Within GW (G₀W₀@r2SCAN), SnGe3S8 (space group P-4) (lattice parameters set to SnGe3Se8 values) is found to have a theoretical smallest direct gap of 3.795 eV.

Within DD-RSH-CAM, triiodoborane (space group P63/m) (external pressure of 6 GPa) is found to have a theoretical smallest direct gap of 3.329 eV.

Within DD-RSH-CAM, CaSnAs2O8 (space group C2/m) (lattice parameters set to CaSnP2O8 values) is found to have a theoretical smallest direct gap of 7.019 eV.

Within HISS, zinc-blende cadmium monosulfide (uniaxial [001] strain of -1%) is found to have a theoretical smallest direct gap of 2.545 eV. In the lab, unstrained CdS (zincblende, F-43m) shows a band gap of 2.4 eV (300 K, direct).

Within TM, orthorhombic tridymite (silicon(IV) oxide) (space group C2221) ((001) in-plane biaxial strain of +0.5%) is found to have a theoretical smallest direct gap of 5.514 eV. As measured, unstrained SiO2 (P42/mnm) has an optical gap of 8.75 eV (single crystal, 290 K, optical absorption threshold).

Within HSE06 hybrid DFT, InScMo2O8 (space group P-3m1) is found to have a theoretical smallest direct gap of 3.780 eV.

SnSi2 (space group I-4m2) ((001) in-plane biaxial strain of +2%, no out-of-plane cell relaxation) was studied in DFT-LDA, where its theoretical smallest direct gap equals 0.282 eV.

BeCd3S4 (space group P-43m) (+1% biaxial strain in the (001) plane, other dimensions held) was studied in HSE06 hybrid DFT, where its theoretical smallest direct gap equals 2.703 eV.